potassium telluride (K<sub>2</sub>Te) in Fm-3m / r²SCAN+rVV10 / ΔH<sub>f</sub>: -1.21 eV/atom
CuPt-ordered GaAs<sub>0.5</sub>P<sub>0.5</sub> / perturbation theory (r²SCAN) / high-frequency dielectric constant used as input to AMSET: 10.2
hexagonal Gd(OH)<sub>3</sub> / r2SCAN / largest atom-resolved magnetic moment: 6.91 Bohr magnetons / saturation magnetization: 0.00 T / lowest energy among non-FM spin configurations, referenced to FM: -1 meV per magnetic atom; vs experimental value: saturation moment per atom 0.9986 μB (powder, in a saturating field, 2 K, SQUID magnetisation)
PbCuAsO<sub>4</sub> in P-1 / HSE06+D3 / computed electronic band gap: 3.35 eV
copper gallium tin selenide (CuGaSnSe<sub>4</sub>) in I-4 / r2SCAN (remark: without LO-TO splitting) / ω<sub>max</sub>(Γ): 241 cm-1
PrMo<sub>2</sub>Si<sub>2</sub>C in P4/mmm / PBEsol with the coupling to phonons / electronic specific heat coefficient γ: 11.35 mJ/(mol K²)
V3S4 in C2/m / time-dependent LDA / main peak position of the TDDFT energy-loss function: 22.3 eV
Ca3Ga2O6 in R-3m, gap: G0W0 / G0W0 from r²SCAN / minimum vertical gap from one-shot GW before the excitonic correction: 5.05 eV
Na2ZrTeO6 in P21/c, element: Zr / harmonic phonons in HSE06 (as a correction to r²SCAN's) / HSE06 rms displacement of Zr along one axis at 0 K: 0.0313 Å / HSE06 rms displacement of Zr along one axis at 298 K: 0.055 Å
Bi<sub>3</sub>OSe<sub>3</sub> in P6<sub>3</sub>/m / r²SCAN+rVV10 / ΔH<sub>f</sub>: -0.54 eV/atom
HgCd<sub>2</sub>SeS<sub>2</sub> in Cmc2<sub>1</sub> / r²SCAN+rVV10 / net magnetic moment μ: 0.00 Bohr magnetons per atom
calcium bismuth selenide (CaBi<sub>2</sub>Se<sub>4</sub>) in R-3m / HSE06+D3 / computed electronic band gap: 1.14 eV
ErOBr in P4/nmm / HSE06+D3 (remark: 4f levels left out) / computed electronic band gap: 5.50 eV
indium selenide (In<sub>2</sub>Se<sub>3</sub>) in P-3m1 / HSE06+D3 / ΔH<sub>f</sub>: -0.61 eV/atom; vs experimental value: In2Se3 (hexagonal): formation enthalpy -343 kJ/mol
intermetallic Ca<sub>4</sub>Cu in Cmcm / r2SCAN / mass per unit volume: 2.10 g/cm3
Fe6SiB2 in P-62m, (20-21) surface / r2SCAN / γ<sub>surf</sub>: 2.15 J m-2
Zn<sub>2</sub>GeSe<sub>4</sub> in I-4 / r²SCAN+rVV10 / net magnetic moment μ: 0.00 Bohr magnetons per atom
Y<sub>2</sub>CrSbO<sub>7</sub> in Imma / r²SCAN+U / ΔH<sub>f</sub>: -2.97 eV/atom
ZrNF in P21/c / r2SCAN / V/N: 12.7 Å³/atom
zircon-type LuVO<sub>4</sub> / HSE06 / computed minimum vertical gap between the valence and conduction bands: 4.48 eV; vs experimental value: band gap 3.87 eV (luminescence excitation spectra)
barium silver oxide (BaAgO<sub>2</sub>) in P4/mmm, (001) facet / r2SCAN / γ<sub>surf</sub>: 0.85 J m-2
Sc<sub>2</sub>Ge<sub>2</sub>O<sub>7</sub> in Fd-3m / r²SCAN0 / net magnetic moment μ: 0.00 Bohr magnetons per atom
ordered CdSnAs<sub>1.5</sub>P<sub>0.5</sub>(20-1) surface in C2 / r2SCAN / γ<sub>surf</sub>: 0.61 J m-2
BaSrCeZrO<sub>6</sub> in P-1 / r2SCAN / κ<sub>lat</sub> along the highest-conductivity axis (T = 300 K, r²SCAN): 1.73 W/mK
PbFeO(BO3) in Pnma / r²SCAN+U / largest atom-resolved magnetic moment: 3.95 Bohr magnetons / saturation magnetization: 0.00 T / lowest energy among non-FM spin configurations, referenced to FM: -39 meV per magnetic atom
X2-Sc<sub>2</sub>SiO<sub>5</sub> in C2/c, temperature: 300 / HSE06 / lattice thermal conductivity along the most conductive direction at 300 K from the Boltzmann transport equation with HSE06: 3.49 W/mK / κ<sub>L</sub>,avg (300 K, isotopically pure, BTE, HSE06): 3.09 W/mK / four-phonon scattering rate normalized to the total rate for heat-carrying phonons at 300 K (BTE at the HSE06 level): 12.8 % / Λ at κ<sub>cum</sub>/κ<sub>L</sub> = 0.5 (HSE06 phonon BTE, 300 K): 17.0 nm / a-axis lattice thermal conductivity at 300 K (BTE, HSE06): 3.49 W/mK / κ<sub>ph</sub>,b (300 K, HSE06 BTE): 2.85 W/mK; vs experimental value: thermal conductivity 7.5 W/(m K) (monoclinic C2/c, single crystal, 303 K, undoped)
silver zinc indium telluride (AgZn<sub>2</sub>InTe<sub>4</sub>) in I-4 / r2SCAN / mass per unit volume: 5.76 g/cm3 / decomposition energy (negative if stable): 8 meV/atom / atomization energy per atom: 2.62 eV/atom
SmMnSi2 in Cmcm, (041) surface / r2SCAN / γ<sub>surf</sub>: 1.29 J m-2
Ag<sub>2</sub>SnTeSe<sub>2</sub> in Cmc2<sub>1</sub> / HSE06 / Δn at 248 nm (HSE06 bands): 0.169 / refractive index n at 248 nm from the HSE06 band structure: 2.52
zirconium tin telluride (ZrSnTe<sub>4</sub>) in Cmc2<sub>1</sub>, temperature: 300, mass of: Zr, mass: 300.0 / Boltzmann equation in r²SCAN+rVV10, with Zr's mass set to 300 / off-diagonal share of the phonon thermal conductivity at 300 K from r2SCAN Boltzmann transport with one atomic species assigned a different mass: 1.68 % / Γ<sub>4ph</sub>/Γ<sub>total</sub> of heat-carrying phonons at 300 K (r2SCAN, BTE, mass of one element changed): 5.5 % / phonon MFP at 50% κ<sub>L</sub> accumulation at 300 K from the r2SCAN BTE with the atomic mass of one element modified: 35.2 nm / r2SCAN phonon thermal conductivity in the a direction at 300 K from Boltzmann transport theory with one element's mass artificially altered: 5.25 W/mK / κ<sub>L</sub> along b at 300 K (r2SCAN, phonon BTE, modified mass for one element): 0.77 W/mK / c-axis lattice thermal conductivity at 300 K from the Boltzmann transport equation in r2SCAN with the atomic mass of one element altered: 1.81 W/mK
La<sub>4</sub>GeTe<sub>3</sub> in Cmmm / r²SCAN+rVV10 / lowest plasma energy E<sub>p</sub> over electric-field directions: 3.15 eV / second-largest principal plasma energy ħω_p as a fraction of the largest: 0.99 / fraction of incident solar radiation absorbed by a flat surface: 64 % / visible light transmission (VLT) at 200 nm film thickness: 0.00 % / plasmonic quality factor −ε<sub>1</sub>/ε<sub>2</sub> at 555 nm: 0.00 / R(555 nm): 27 %
intermetallic NaPrPb in Pnma / r2SCAN / ΔH<sub>f</sub>: -0.52 eV/atom